Simulation summary

InAl2P2As in Imm2 was studied in PBEsol, where its m_e* equals 0.33 m₀.
Cu3Si in P4/mmm was studied in HSE06, where its cell volume per atom equals 12.3 Å3/atom.
Within HSE06, Mn4HgSeTe4 in I-4 (on the lattice of Cd4HgSeTe4) is found to have an average nearest-neighbor distance ⟨d_NN⟩ of 2.746 Å and a mean bond length between the Mn site and its 4 nearest neighbours of 2.787 Å.
In experiments on YB2 (P6/mmm), the band gap is 0 eV (metallic, no gap). YB2 in I4/mmm was studied in PBEsol, where its calculated band gap equals 0.00 eV.
Within PBEsol, AgGaSnO4 in I-4 (lattice parameters set to AgScSnO4 values) (remark: without LO-TO splitting) is found to have an ω_max(Γ) of 711 cm^-1.
Within r²SCAN, SrCd5 in P6/mmm is found to have a cell volume per atom of 25.7 Å3/atom.
In2AlNSb2 in P3m1 (at p = 2 GPa) was studied in PBEsol (remark: doubtful: the result may have an error that comes from the set-up or the analysis), where its electron-phonon resistivity at 300 K equals 124.3 uOhm cm.
Within r²SCAN, Rb2Sr2AsSb in P4mm is found to have a m_e* of 0.25 m₀.
Within HSE06, YScCSe in P63mc (remark: doubtful) is found to have a calculated E_g (direct) of 1.270 eV.
Within PBEsol, Ge5C in Imm2 is found to have a D(E) averaged from about 0.4 eV below to about 0.4 eV above E_F of 0.086 states/eV per atom and an ω_max(Γ) of the simulation cell of 632.7 cm^-1.
Measurements on NiSi (Pnma) find a highest zone-centre phonon of 398 cm⁻¹ (film, Raman scattering at room temperature). B20 NiSi in P213 was studied in PBEsol (remark: without LO-TO splitting), where its ω_max(Γ) equals 383 cm^-1.
Within PET-OMAD-S (machine-learned potential), Ba2AgP in R-3m is found to have a cell volume per atom of 36.8 Å3/atom.
GePtO4 in I41md was studied in vdW-DF-C09 (remark: doubtful: it includes the strain energy of another functional's geometry), where its enthalpy of formation equals -1.30 eV per atom.
Within r²SCAN, Rb4Li4Te3Se in I4mm is found to have a m_e* of 0.27 m₀.
Within r²SCAN, Ca4AsSe2Cl in I4/mmm (remark: doubtful) is found to have a m_e* of 0.42 m₀.
BaGaAlSe4 in P4/nbm was studied in HSE06, where its calculated band gap equals 2.91 eV.
SrIn2H2 in P-3m1 was studied in PET-OMat-S (machine-learned potential), where its bulk modulus equals 34 GPa.
Ti2PtPdCu2Al2 in P-4m2 was studied in r²SCAN, where its density equals 8.419 g/cm^3, its average nearest-neighbor distance ⟨d_NN⟩ equals 2.641 Å, its a equals 4.310 Å, its cell length c equals 6.140 Å and its mean bond length between the Pd site and its 8 nearest neighbours equals 2.643 Å.
Hf2Ti2Ru in R-3m was studied in MACE-MPA-0 (machine-learned potential), where its Hill shear modulus equals 46.25 GPa, its VRH Young's modulus equals 124.3 GPa, its C11 equals 189.4 GPa, its C12 equals 108.0 GPa, its C13 equals 99.28 GPa and its C33 equals 206.4 GPa.
TaNbWRu in P4mm was studied in PBEsol, where its enthalpy of formation equals -0.22 eV per atom.
Within PBEsol, NiSnGe in F-43m is found to have a C44 of 24.04 GPa, a polarization-averaged intraband plasma energy of 6.207 eV, a ⟨ρλ⟩ (orientational average) of 10.90 10⁻¹⁶ Ω m², a ν_H of 0.373, a longitudinal wave velocity of the polycrystalline aggregate of 4.314 km/s and a transverse sound velocity v_t of the polycrystalline aggregate of 1.939 km/s.
Within HSE06, Zn2GaPN4 in I-4 (+1% (001) biaxial strain) is found to have a lowest optical phonon frequency at Γ (imaginary shown as negative) of 177.3 cm^-1.
HfZrSe2Te2 in P-6m2 was studied in r2SCAN+rVV10, where its calculated band gap equals 0.00 eV.
Within r²SCAN, NaTe in P63/mmc is found to have a density of 3.889 g/cm^3, an average nearest-neighbor distance ⟨d_NN⟩ of 3.161 Å, an a of 4.895 Å, a cell length c of 6.196 Å and an average distance from the Te site to its first coordination shell of 3.098 Å.